Crystal, Space group, Case, Method, Remark, Result, experiment
Mo1 Nb1 S1 Se3, P3m1, -, PBE+D3(BJ), doubtful, DOS within ~0.4 eV of EF 0.377 states/eV per atom, -
zircon-type yttrium arsenate, -, -, PBE, -, static dielectric constant κ 10, -
rutile MgF2, P42/mnm, -, PBE, -, average volume per atom 11 Å^3/atom, volume = 10.73 Å³/atom (diffraction)
Bi2 Lu1 Pt2 Sc1, R3m, "Ag-on-Pt substitution (next to 4 Bi, 3 Lu and 1 Sc), 1 out of 8", r2SCAN, -, cell length a 4.654 Å; lattice parameter c 22.83 Å; mean distance between the dopant and its 8 nearest neighbours 2.907 Å; atomic volume change ΔΩ/Ω0 1.324 %, -
wurtzite boron nitride(11-20) surface, -, t_film = 10.2 Å, LDA, -, EA 3.1 eV, "BN (cubic, F-43m): electron affinity = -0.3 eV"
V2PAsS6, Cm, "sheet, 1 layer", PET-OMat-S (machine-learned potential), doubtful: it includes the strain energy of another functional's geometry, E_form -0.5 eV atom⁻¹, -
N4 Nb3 Ta1, Pmm2, "neutral missing Nb atom (site 1 of 3), 32-atom simulation cell, with respect to the elemental phases", PBEsol, -, E_form 2.2 eV, -
CsAgF3, I4/mcm, "(100) surface, 9.5 Å film", WC, -, calculated E_gap 0.0 eV, -
chromium tantalate (CrTaO4), I4_1md, -, BLYP, -, largest local spin magnetic moment μ_spin 2.744 μ_B, -
lithium hafnate (Li2HfO3), C2/c, -, PBEsol, -, cell length a 5.324 Å; b lattice parameter 8.929 Å; lattice parameter c 5.322 Å; density 6.810 g/cm3; average nearest-neighbor distance 2.055 Å; angle β between the conventional lattice vectors a and c 112.1 deg, "Li2HfO3 (Cc): density = 6.54 g/cm³ (directly measured, not X-ray density)"
CuAu-ordered InGaSb2, -, -, PET-OMAD-S (machine-learned potential), -, bulk modulus 43 GPa, -
Ge1 N4 Si2(010) surface, P2_1/m, t_film = 7.4 Å, PBE, -, EA 4.7 eV, -
Ge1 Si11, P3m1, "neutral interstitial Ge, 48-atom supercell, Si-rich conditions", PW91, doubtful: it includes the strain energy of another functional's geometry, E_form 2.7 eV, -
Hf2CoAuSn2, R3m, -, PBEsol, -, average volume per atom 20 Å^3/atom, -
Bi3 S4 Sb3 Se5, -, nanosheet, PBEsol+D3(BJ), -, EA 5.2 eV, -
Ba1 O6 Pb1 Zr2, Pmm2, -, PBE, -, cell length a 4.205 Å; b lattice parameter 8.402 Å; lattice parameter c 4.248 Å, -
Al1 Cl6 Sc1, R-3, "Ge-on-Al substitution, 1 out of 4", PBE, -, substitutional energy 3.3 eV, -
Ge4 S1 Se1 Te2(010) surface, Cm, t_film = 4.0 Å, PBE, -, calculated E_gap 0.6 eV, -
InS, P63/mmc, "sheet, 1 layer", HSE06@PBE, -, VBM depth below vacuum 6.9 eV, -
Ge2 Si3 Sn3, R3m, -, PBEsol, -, E_form 0.1 eV atom⁻¹, -
Cd1 S1 Se2 Zn2(11-20) surface, P3m1, t_film = 6.0 Å, PBEsol, -, average nearest-neighbor distance 2.365 Å; film thickness measured between the outermost atomic centers 4.399 Å; separation of the closest pair of atoms 2.245 Å, -
Nb1 S2 Se2 W1, -, "nanosheet, at an in-plane biaxial strain of +1.6%", PBEsol, -, DOS within ~0.4 eV of EF 0.446 states/eV per atom, -
IrMn, P4/mmm, "(110) surface, 3.7 Å film", LDA, -, γ_surf 3.7 J m⁻², -
Mo2 Ta1(100) surface, Fmmm, t_film = 6.3 Å, r²SCAN+SOC, doubtful: it includes the strain energy of another functional's geometry, γ_surf 3.6 J m⁻², -